Calculated properties

OFR2 predicts that LiO8 in No. 5 (biaxial ε∥ = -2.4%, (001) plane) has a D(E) averaged from about 0.2 eV below to about 0.2 eV above EF of 0.252 states/eV per atom. HSE06 predicts that ZrFeRhGa in F-43m (+1.5% biaxial strain in the (001) plane, other dimensions held) (remark: doubtful) has a calculated band gap of 0.78 eV. BEEF-vdW predicts that 4H-ZnS (uniaxial [0001] strain of -1%) has an atomic volume of 20.4 Å³/atom. Experiment gives unstrained ZnS (4-layer polytype, P63mc) a volume of 19.81 Å³/atom (diffraction). N12 predicts that AuCd2AlSe4 in No. 121 has an electron band mass of 0.05 m_e. r²SCAN+SOC gives NbWVC3 in No. 8 an atomic volume of 10.5 Å³/atom. LDA gives ZrMoSe3Te in No. 156 (biaxial ε∥ = +1%, (0001) plane) a D(E) averaged from about 0.2 eV below to about 0.2 eV above EF of 0.389 states/eV per atom, a strain energy of 1.345 meV per atom and a mean biaxial stress (tension positive) of 1.229 GPa. optB88-vdW predicts that LaPdCuZn in No. 160 (biaxial ε∥ = -2.4%, (11-20) plane) (remark: doubtful) has a strain energy of 8.591 meV per atom. LDA gives V4SiS8 in No. 216 (remark: doubtful: it includes the strain energy of another functional's geometry) an E_f of -1.10 eV/atom. r²SCAN gives L12 FePt3 in No. 221 (uniaxial [110] strain of +1.5%) (remark: not the ground state) a crystal density of 18.01 g/cm³, a mean nearest-neighbour distance of 2.747 Å, a min. Fe–1NN distance of 2.747 Å, a maximum first-shell bond length around iron of 2.791 Å and an average transverse strain of -0.504 %. Measurements on unstrained FePt3 (isoferroplatinum, Pm-3m) find a density of 18.42 g/cm³ (calculated from X-ray cell). r²SCAN predicts that In2Al3P3Sb2 in No. 160 has a crystal density of 4.145 g/cm³, a mean nearest-neighbour distance of 2.492 Å, a unit-cell edge length a of 4.174 Å, a unit-cell parameter c of 51.55 Å and a ⟨d⟩ from the In site to its 4 NNs of 2.649 Å. r²SCAN predicts that Ta2VB4 in No. 71 has an intrinsic resistivity at 300 K of 13.4 μΩ-cm. SCAN gives Ca6STeSe4 in No. 12 (remark: doubtful: it includes the strain energy of another functional's geometry) an E_f of -2.22 eV/atom. PBEsol gives BaAlSiN3 in P21 (remark: without LO-TO splitting) a highest phonon wavenumber at q = 0 (without LO–TO splitting) of 936 cm^-1. PBEsol predicts that SnGe5S2Te4 in No. 8 (uniaxial [100] strain of -1%) (remark: without LO-TO splitting) has a highest phonon wavenumber at q = 0 (without LO–TO splitting) of 202 cm^-1. Vashishta (force field) predicts that SiO2 in No. 182 (uniaxial [0001] strain of +1.6%) has a strain energy of 0.901 meV per atom and a uniaxial stress σ (positive in tension) of 1.221 GPa. r²SCAN predicts that PbHg4Se5 in No. 119 has an atomic volume of 31.4 Å³/atom. PBEsol predicts that ZnSnSb2 in I-42d has a lowest zone-centre optic mode frequency (negative when imaginary) of 43.25 cm^-1. PBEsol gives AlCoMoNi in Pmmm a compression modulus of 202 GPa. PBEsol predicts that AgCu2Al2 in No. 8 has an atomic volume of 13.7 Å³/atom. HSE06 predicts that RbBaSrO6Cl in No. 160 has a calculated band gap of 2.78 eV. BLYP predicts that ZrHfTiO in Immm has an atomic volume of 16.8 Å³/atom. BLYP predicts that W2PtPd3 in No. 25 has a calculated band gap of 0.00 eV. PBEsol predicts that MoZn3 in No. 25 has a compression modulus of 134 GPa. r²SCAN predicts that BaSr3C8 in C2 (remark: doubtful) has a direction-averaged hole mass mh (harmonic mean) of 3.859 m_e. MACE-MPA-0 (machine-learned potential) gives NbAg4 in No. 87 a Voigt–Reuss–Hill shear modulus of 33.59 GPa, a VRH Young's modulus of 91.16 GPa, a single-crystal elastic constant C11 of 144.7 GPa, a single-crystal elastic constant C12 of 90.67 GPa, a single-crystal elastic constant C13 of 89.41 GPa and a single-crystal elastic constant C33 of 129.8 GPa. SevenNet-0 (machine-learned potential) predicts that Zn2Cd2SSe2Te in No. 8 has an atomic volume of 27.0 Å³/atom. r²SCAN gives YNiAgZn in No. 160 a D(E) averaged from about 0.2 eV below to about 0.2 eV above EF of 0.558 states/eV per atom and a Fermi velocity averaged over the Fermi surface of 5.245 10⁵ m/s. rev-vdW-DF2 gives AtI3 in Cmc21 an atomic volume of 46.1 Å³/atom. HSEsol gives Cs3RbTe2 in No. 115 (under 0.5 GPa) a calculated band gap of 2.49 eV. MS-B86bl predicts that Nb3MoCN2 in No. 44 (remark: doubtful: it includes the strain energy of another functional's geometry) has an E_f of -0.65 eV/atom. HSE06 gives HfAuCuIn in F-43m (remark: doubtful: it includes the strain energy of another functional's geometry) an E_f of -0.32 eV/atom. HSE06 gives Zn4InGaO7 in No. 194 (uniaxial [1-100] strain of +3%) a calculated band gap of 2.72 eV. When Zn4InGaO7 (amorphous) is measured, the optical gap is 2.85 eV (298 K, nominal target composition, film Zn content differs, Tauc plot).